Simulation summary

DFT-PBE gives cubic perovskite CaMoO3 (Pm-3m) (with the lattice vectors of SrMoO3) a calculated band gap of 0.0 eV.
PBE0 predicts that antifluorite Mg2Sn (Fm-3m) has a calculated band gap of 0.8 eV. In the lab, it shows a band gap of 0.36 eV.
DFT-PBEsol predicts that Sr2HfSnO6 (I4/m) has a calculated band gap of 4.1 eV.
GFN1-xTB (tight binding) gives a 2D slab of C (+3% uniaxial strain along the shortest lattice vector) (remark: doubtful: so small a gap may close between the k-points) a calculated band gap of 0.0 eV.
GW (G0W0@PBEsol) predicts that MgHfO3 (P4mm) has a calculated band gap of 3.5 eV.
rev-vdW-DF2 gives WMoSe4 (P-6m2) (+1.5% biaxial strain in the (0001) plane, other dimensions held) a calculated band gap of 0.8 eV. Experiment gives Mo0.5W0.5Se2 (monolayer, P63/mmc) an optical gap of 1.57 eV (monolayer, 300 K, photoluminescence).
optB88-vdW gives MoNbTi2O8 (C2/m) (under 4 GPa pressure) a calculated band gap of 0.0 eV.
PBE0 gives rock-salt CaTe (Fm-3m) a calculated band gap of 3.1 eV. In the lab, it shows an optical gap of 4.1 eV.
GW (G0W0@PBE) gives CdHgBr4 (P-4m2) (+2% (001) biaxial strain) a calculated band gap of 3.0 eV.
DFT-PBEsol gives Eu2CuO4 (I4/mmm) a calculated band gap of 0.0 eV. Measurements on it find a band gap of 1.7 eV.
HSE06@PBE predicts that HfSiC2 (R3m) (+1.5% (0001) biaxial strain) has a calculated band gap of 2.1 eV.
DFT-PBEsol gives ZrGeO4 (I-4m2) (under 8 GPa pressure) a calculated band gap of 3.4 eV.